DFT results

formula & space group & system & functional & remark & result & lab value \\
\hline
Y$_3$Cu$_7$Zn$_2$ & C2/m, No. 12 & V$_\text{Cu}^{0}$ (6-fold site), 36-atom cell, from the pure elements & r2SCAN meta-GGA & - & formation energy 1.65 eV & - \\
Cd$_3$ZnS$_4$ & R3m, No. 160 & (11$\bar{2}$0) surface plane, 6.0 Å film & PET-OMat-S (machine-learned potential) & - & surface energy per unit area 0.36 J/m^2 & - \\
CuInTe2 & R3m & neutral Te vacancy (next to 3 Cu and 1 In), 28-atom cell, from the pure elements & DFT-LDA & doubtful: it includes the strain energy of another functional's geometry & formation energy 1.63 eV & - \\
ZrFe$_{12}$ & Immm, No. 71 & N$_\text{i}^{0}$, 26-atom cell & HSE06 hybrid DFT & - & total spin magnetic moment of the cell 64.56 μ_B; largest atomic spin magnetic moment 3.124 μ_B & - \\
MnWO4 & P-1 & Cr substituting for Mn, 1 in 6 & optB88-vdW & - & density of states N(E) averaged over approximately E$_F$ ± 0.4 eV 0.235 states/eV per atom; degree of spin polarisation around E$_F$ 15.63 %; total spin magnetic moment of the cell 1.703 μ_B; largest atomic spin magnetic moment 4.105 μ_B & - \\
NbPd$_{14}$Au & P4/mmm, No. 123 & V$_\text{Pd}^{0}$ (site 2 of 5), 32-atom cell & mBEEF & - & density of states N(E) averaged over approximately E$_F$ ± 0.4 eV 1.053 states/eV per atom & - \\
BaHfSn$_2$O$_7$ & C2, No. 5 & - & SG4 & - & cell volume per atom 15.8 Å^3/atom & - \\
BeCdSe$_2$ & I$\bar{4}$2d, No. 122 & V$_\text{Cd}^{0}$, 32-atom cell & r2SCAN meta-GGA & - & calculated max. energy gap near E$_F$ 1.640 eV; calculated HOMO-LUMO energy gap ΔE$_{HL}$ 0.122 eV & - \\
CsAuClF$_2$ & C2/m, No. 12 & (100) surface plane, 9.4 Å film & HSE06 hybrid DFT & - & VBM depth below vacuum 6.65 eV & - \\
CsRb4F5 & C2/m & (100) surface, 5.8 Å film & HSE06 hybrid DFT & - & calculated bandgap 5.00 eV & - \\
La$_2$PTe & R3m, No. 160 & V$_\text{P}^{0}$, 28-atom cell, from the pure elements & HSE06 hybrid DFT & doubtful: it includes the strain energy of another functional's geometry & formation energy 4.28 eV & - \\
VAl$_2$ & Fddd, No. 70 & Zn$_\text{Al}$ (next to 8 Al and 4 V), 1 in 32 & r2SCAN meta-GGA & - & lattice constant a 5.395 Å; lattice constant b 5.395 Å; unit-cell parameter c 23.65 Å; ⟨d$_{NN}$⟩ (dopant site, 12-fold coordination) 2.710 Å; volume change per atom -0.239 % & - \\
Cu$_2$Al$_2$Se$_3$Te & C2, No. 5 & Br$_\text{Se}$ (site 2 of 2), 1 in 12 & rev-vdW-DF2 & doubtful: it includes the strain energy of another functional's geometry & substitution energy E$_{sub}$ 1.41 eV & - \\
Sc$_3$Cu$_4$Si$_2$ & P$\bar{6}$2m, No. 189 & (10$\bar{1}$0) surface plane, 21.9 Å film & vdW-DF2 & - & density of states N(E) averaged over approximately E$_F$ ± 0.2 eV 0.556 states/eV per atom & - \\
La$_2$Ir$_5$Ni$_5$ & Pmmm, No. 47 & Ag$_\text{Ir}$ (next to 4 Ir and 4 Ni), 20% Ag & r2SCAN meta-GGA & - & density of states N(E) averaged over approximately E$_F$ ± 0.4 eV 0.980 states/eV per atom & - \\
Zr$_2$TaGe$_6$ & C222, No. 21 & - & MS-B86bl & - & density of states N(E) averaged over approximately E$_F$ ± 0.4 eV 0.321 states/eV per atom & - \\
Rb$_2$Cd$_2$OSe$_2$ & C2/m, No. 12 & Sb$_\text{Se}$, 1 in 8 & DFT (PBEsol) & - & calculated max. energy gap near E$_F$ 0.863 eV; calculated HOMO-LUMO energy gap ΔE$_{HL}$ 0.000 eV & - \\
WAlO$_4$ & C2/m, No. 12 & Zr$_\text{Al}$, 1 in 6 & DD-RSH-CAM & doubtful: the cell's symmetry or starting geometry may have kept it from a lower structure & calculated max. energy gap near E$_F$ 1.134 eV; calculated HOMO-LUMO energy gap ΔE$_{HL}$ 0.723 eV; total spin magnetic moment of the cell 3 μ_B; largest atomic spin magnetic moment 0.554 μ_B & - \\
Pb$_4$SeTe$_3$ & P$\bar{1}$, No. 2 & - & r2SCAN meta-GGA & doubtful & electron effective mass m* 0.15 mₑ & - \\
Fe$_3$Co$_6$Ni$_4$Pd$_2$ & Cm, No. 8 & - & DFT (PBEsol) & - & cell volume per atom 11.2 Å^3/atom & - \\
CaMg$_2$AsSb & P3m1, No. 156 & V$_\text{Mg}^{0}$ (7-fold site), 45-atom cell, from the pure elements & r2SCAN meta-GGA & - & formation energy 2.80 eV & - \\
Ti2TaNb3Mn6 & I4mm & - & GAM & doubtful: it includes the strain energy of another functional's geometry & ΔH$_{mix}$ relative to TiNb$_2$Mn$_3$ (P4/mmm) and TiTa$_2$Mn$_3$ (P4/mmm) 0.664 meV atom⁻¹ & - \\
GaAl$_2$P$_3$ & P31m, No. 157 & (10$\bar{1}$0) surface plane, 5.8 Å film & HSE06 hybrid DFT & - & VBM depth below vacuum 6.23 eV & - \\
AgZnCdAlS$_4$ & I$\bar{4}$, No. 82 & - & DFT (PBEsol) & - & enthalpy of formation -0.74 eV/atom & - \\
VNi & - & (110) surface slab, about 9 Å thick ({100} on the underlying cubic axes), with Co for the outermost Ni & r2SCAN meta-GGA & - & density of states N(E) averaged over approximately E$_F$ ± 0.2 eV 1.211 states/eV per atom & - \\
ScNbCo$_2$Sb$_2$ & Pmn2$_1$, No. 31 & - & DFT (PBEsol) & - & elastic Debye temperature θ$_D$ 415.0 K & - \\
MgCd4S5 & R3m & (11-20) surface, 6.2 Å film & HSE06 hybrid DFT & - & calculated bandgap 2.97 eV & - \\
chalcopyrite MgSiP$_2$ & - & Sr$_\text{Mg}$, 1 in 10 & DFT (PBEsol) & - & calculated max. energy gap near E$_F$ 1.103 eV; calculated HOMO-LUMO energy gap ΔE$_{HL}$ 1.103 eV & undoped MgSiP2 (chalcopyrite, I-42d): band gap 2.34 eV (UV-vis-NIR transmittance) \\
orthorhombic KNbO$_3$ & - & F$_\text{i}^{0}$, 30-atom cell & r2SCAN+D3(BJ) & - & total spin magnetic moment of the cell 1 μ_B; largest atomic spin magnetic moment 0.531 μ_B & - \\
Co3Ru3Ge2Si & P-62m & - & HSE06 hybrid DFT & doubtful: it relaxed to a cell whose proportions differ from the given one's by over 8% & calculated bandgap 0.00 eV & - \\
La$_5$Ga$_2$ & C2/c, No. 15 & - & vdW-DF-cx & - & density of states N(E) averaged over approximately E$_F$ ± 0.4 eV 1.284 states/eV per atom & - \\
Cu$_2$GeSTe$_2$ & Cm, No. 8 & - & DFT (PBEsol) & - & density of states N(E) averaged over approximately E$_F$ ± 0.4 eV 0.307 states/eV per atom & - \\